orthorhombic Ta2C(001) slab [Pbcn], film thickness 8.1 Å by SevenNet-l3i5 (machine-learned potential) => surface energy per unit area 2.71 J m⁻²
orthorhombic Hf2CaO5 [Cmcm], oxygen-site hydrogen (next to 2 Ca and 2 Hf), 1 of 20 replaced by DFT-PBE => net spin magnetisation per cell 1 μ_B, maximum atom-resolved spin moment 0.251 μ_B
Bi2Sb2SeTe5, 2D sheet by WC => EA 4.52 eV
2H-Ag(10-10) slab, film thickness 14.9 Å by revPBE => theoretical band gap 0.00 eV; vs expt.: bulk Ag (Fm-3m): band gap = 0 eV (a metal, no gap)
trigonal Sn6La10ICl [P-31m] by DFT-r2SCAN => E_f -1.13 eV atom⁻¹
PbSb2O6-type SrSb2O6, neutral antimony monovacancy, 27-site supercell by PBE0@PBE => theoretical HOMO-LUMO gap 2.336 eV, net spin magnetisation per cell 5 μ_B, maximum atom-resolved spin moment 0.414 μ_B
Hf2AuAl3 [R-3m], Zr substituting for Hf, 25% Zr by DFT (LDA) => density of states N(E) averaged over approximately EF ± 0.4 eV 0.642 states/eV per atom
orthorhombic Ni2GeSi(010) slab [Pmc21], film thickness 16.9 Å by DFT (LDA) (remark: doubtful: it includes the strain energy of another functional's geometry) => surface energy per unit area 2.40 J m⁻²